Experiment gives Sb (R-3m) a bulk modulus of 38.3 GPa (298 K, isothermal).
Task: estimate the r2SCAN+D4, Reuss's bound, as under hydrostatic pressure result for rhombohedral Sb.
Answer: bulk modulus 34 GPa

In the lab, As2Te3 (C2/m) shows a bulk modulus of 24 GPa (powder, high-pressure X-ray diffraction).
Task: estimate the r2SCAN+D4, Reuss's bound, as under hydrostatic pressure result for α-As2Te3 (C2/m).
Answer: bulk modulus 21 GPa

In the lab, ZnGa2O4 (Fd-3m) shows a bulk modulus of 233 GPa (spinel).
Task: estimate the PBEsol, Reuss's bound at 300 K, on the crystal relaxed again in that result for spinel ZnGa2O4 (Fd-3m).
Answer: bulk modulus 180 GPa

In experiments on InSb (F-43m), the bulk modulus is 46.7 GPa.
Q: What does vdW-DF3-opt2 give for zinc-blende InSb (F-43m)?
A: The bulk modulus is 40 GPa.

In experiments on HfC (Fm-3m), the bulk modulus is 242 GPa (B1 NaCl, 298 K).
Q: What does PET-MAD, Reuss's bound at 300 K, on a structure that the potential relaxed and DFT didn't give for B1 HfC?
A: The bulk modulus is 212 GPa.

As measured, B4C (R-3m) has a bulk modulus of 240 GPa (ceramic, 298 K, sample density 2514 kg/m3, ultrasonic).
Task: estimate the PBEsol result for rhombohedral B4C (R-3m).
Answer: bulk modulus 233 GPa

As measured, NaCl (Fm-3m) has a bulk modulus of 25 GPa (cubic, polycrystal, 293 K).
Task: estimate the LAK result for rock-salt NaCl (Fm-3m).
Answer: bulk modulus 32 GPa

In experiments on CaWO4 (I41/a), the bulk modulus is 78 GPa.
Task: estimate the B3LYP result for CaWO4 (I41/a).
Answer: bulk modulus 75 GPa

Q: What does LAK give for chalcopyrite SnCdAs2?
A: The bulk modulus is 49 GPa.

In experiments on CuH (P63mc), the bulk modulus is 72.5 GPa (298 K, DAC XRD compression).
Q: What does optB88-vdW give for CuH (P6_3mc)?
A: The bulk modulus is 106 GPa.

Experiment gives Al2MgO4 (Fd-3m) a bulk modulus of 196.9 GPa (spinel).
Task: estimate the r2SCAN result for Al2MgO4 spinel (Fd-3m).
Answer: bulk modulus 204 GPa

Experimentally, W (Im-3m) has a bulk modulus of 323 GPa (298 K).
Q: What does HSE06 give for bcc W?
A: The bulk modulus is 336 GPa.

When Ca3Cr2Si3O12 (Ia-3d) is measured, the bulk modulus is 162 GPa (uvarovite, adiabatic).
Q: What does rVV10 give for Ca3Cr2Si3O12 (Ia-3d)?
A: The bulk modulus is 150 GPa.

In experiments on CoTi (Pm-3m), the bulk modulus is 154 GPa.
Task: estimate the PBEsol, Reuss's bound at 300 K, on the crystal relaxed again in that result for B2 CoTi.
Answer: bulk modulus 178 GPa

In the lab, AlScO3 (Pnma) shows a bulk modulus of 218 GPa (isothermal equation of state from diffraction to 5.2 GPa).
Task: estimate the LDA result for AlScO3 perovskite.
Answer: bulk modulus 236 GPa

Task: estimate the vdW-DF3-opt2 result for MnCsBr3 (P6_3/mmc).
Answer: bulk modulus 19 GPa

Measurements on MnCO3 (R-3c) find a bulk modulus of 107 GPa (calcite structure, powder, 300 K, high-pressure energy-dispersive XRD).
Task: estimate the PBE0 result for calcite-type MnCO3.
Answer: bulk modulus 108 GPa

Task: estimate the AM05, Reuss's bound, as under hydrostatic pressure result for matlockite-type PbBrF.
Answer: bulk modulus 11 GPa

Experimentally, WBaO4 (I41/a) has a bulk modulus of 52 GPa (scheelite, 300 K, powder x-ray diffraction under pressure).
Task: estimate the LDA result for scheelite-type WBaO4 (I4_1/a).
Answer: bulk modulus 72 GPa

As measured, MnB4 (P21/c) has a bulk modulus of 254 GPa (monoclinic, Peierls-distorted, synchrotron powder X-ray diffraction in diamond anvil cell).
Task: estimate the vdW-DF3-opt2 result for MnB4 (P2_1/c).
Answer: bulk modulus 278 GPa

When La2O3 (P-3m1) is measured, the bulk modulus is 113 GPa (powder, high-pressure equation of state).
Q: What does HSEsol give for hexagonal La2O3 (P-3m1)?
A: The bulk modulus is 130 GPa.

As measured, NiTi (Pm-3m) has a bulk modulus of 140 GPa (B2).
Q: What does r2SCAN+rVV10 give for NiTi austenite?
A: The bulk modulus is 179 GPa.

In experiments on Ru (P63/mmc), the bulk modulus is 320.8 GPa (hcp).
Q: What does vdW-DF2 give for hcp Ru (P63/mmc)?
A: The bulk modulus is 248 GPa.

Task: estimate the PBE+U result for CoP (Pnma).
Answer: bulk modulus 186 GPa

Experimentally, CrOCl (Pmmn) has a bulk modulus of 29 GPa (orthorhombic FeOCl-type layered ambient phase, single crystal, single-crystal x-ray diffraction in diamond anvil cell).
Q: What does vdW-DF-cx give for CrOCl (Pmmn)?
A: The bulk modulus is 36 GPa.

Experiment gives GaP (F-43m) a bulk modulus of 88.7 GPa.
Q: What does vdW-DF-cx give for zinc-blende GaP (F-43m)?
A: The bulk modulus is 82 GPa.

Experimentally, WZnO4 (P2/c) has a bulk modulus of 145 GPa (wolframite, powder, high-pressure x-ray diffraction).
Q: What does HSE06 give for wolframite-type WZnO4?
A: The bulk modulus is 147 GPa.

Experimentally, MgS (Fm-3m) has a bulk modulus of 78.9 GPa (powder, high-pressure equation of state).
Task: estimate the revTPSS result for rock-salt MgS.
Answer: bulk modulus 77 GPa

Experimentally, Mg1.75SiH0.5O4 (alloy, wadsleyite, Imma) has a bulk modulus of 153 GPa (single crystal, hydrous; K0' fixed at 4, single-crystal X-ray diffraction).
Q: What does BEEF-vdW give for Mg7Si4O14(OH)2 (C2)?
A: The bulk modulus is 128 GPa.

In the lab, MnFe2O4 (Fd-3m) shows a bulk modulus of 185 GPa (spinel).
Task: estimate the PBE result for spinel MnFe2O4 (Fd-3m).
Answer: bulk modulus 152 GPa

Experiment gives SnZnP2 (I-42d) a bulk modulus of 69.4 GPa (chalcopyrite, 298 K).
Task: estimate the PBE0 result for chalcopyrite SnZnP2 (I-42d).
Answer: bulk modulus 74 GPa

Experimentally, Al2ZnO4 (Fd-3m) has a bulk modulus of 208.5 GPa (gahnite, adiabatic, Brillouin scattering).
Task: estimate the AM05 result for Al2ZnO4 spinel (Fd-3m).
Answer: bulk modulus 199 GPa